| compound | space group | case | observed | theory | volume [Å³ per atom] |
|---|---|---|---|---|---|
| CdSb2O6 | P-31m | - | - | r²SCAN+rVV10 | 12.7 |
| monoclinic Sc$_3$Te$_2$S$_2$ | C2/m | - | - | r²SCAN+rVV10 | 23.5 |
| orthorhombic Ba$_2$H$_2$O | Ibam | - | - | HSEsol | 23.7 |
| monoclinic Al$_9$Si$_2$O$_{16}$(BO$_3$) | Cm | - | - | r²SCAN0 | 10.4 |
| Sr2OTe | P4/nmm | - | - | r²SCAN | 31.3 |
| Bi2HgO4 | C2/m | - | - | r²SCAN | 17.0 |
| ThCo2Sn2 | P4/nmm | - | - | r²SCAN | 19.9 |
| cubic lead polonide | Fm$\bar{3}$m | - | volume = 35.77 Å³/atom (diffraction) | r²SCAN | 37.0 |
| rhombohedral SrSn$_2$P$_2$ | R$\bar{3}$m | - | - | HSE06 | 26.1 |
| orthorhombic ScAsS | Pnma | - | - | r²SCAN+rVV10 | 18.0 |
| Ba2ZnAs2 | Ibam | - | volume = 30.14 Å³/atom (200 K, diffraction) | HSE06 | 30.8 |
| NaLiZn3O4 | Cm | - | - | r²SCAN | 11.4 |
| monoclinic Ca$_2$AsTe | C2/m | - | - | r²SCAN | 30.4 |
| Cu2ZnGeTeSe3 | Cm | - | - | r²SCAN | 23.1 |
| Ba2SrThTe7 | Imm2 | - | - | r²SCAN+rVV10 | 37.4 |
| RbLiMoO4 | Cc | - | - | r²SCAN+rVV10 | 17.9 |
| tetragonal titanium(III) oxyfluoride | P4/mmm | - | - | LDA | 10.2 |
| rhombohedral In$_6$TeO$_{12}$ | R$\bar{3}$ | - | - | r²SCAN+rVV10 | 12.2 |
| AuAsO4 | C2/c | - | - | r²SCAN | 15.3 |
| hexagonal ScMoGe | P$\bar{6}$2m | - | - | r²SCAN | 17.5 |
| Sc4Ni2InSi4 | C2/m | - | - | r²SCAN | 16.5 |
| orthorhombic MoCrAl$_2$B$_2$ | Amm2 | - | - | r²SCAN | 10.9 |
| monoclinic Cu$_2$SnSe$_2$S | Cc | - | - | HSE06 | 22.5 |
| monoclinic Ta$_3$Se$_2$S$_4$ | C2/m | - | - | r²SCAN+rVV10 | 20.5 |
| tetragonal CuZn$_2$GaS$_4$ | I$\bar{4}$ | - | CuZn2GaS4 (I-42m): volume = 19.03 Å³/atom (299 K, diffraction) | HSE06 | 19.4 |
| cubic terbium | Im$\bar{3}$m | - | volume = 32.48 Å³/atom (diffraction) | r²SCAN | 32.6 |
| orthorhombic BiCuPdS$_3$ | P2$_1$2$_1$2$_1$ | - | - | r²SCAN | 20.4 |
| tetragonal yttrium orthovanadate | I4$_1$/amd | - | volume = 13.28 Å³/atom (diffraction) | r²SCAN | 13.3 |
| hexagonal Hf$_4$GaC$_2$N | P6$_3$/mmc | treated as non-magnetic | - | r²SCAN | 14.0 |
| rhombohedral KSn$_4$Se$_8$ | R$\bar{3}$m | - | - | r²SCAN | 33.4 |
| monoclinic PbY$_2$Si$_2$Se$_8$ | Cc | - | - | r²SCAN+rVV10 | 25.6 |
| monoclinic Cu$_2$CdSnSeS$_3$ | Cm | - | - | r²SCAN | 22.0 |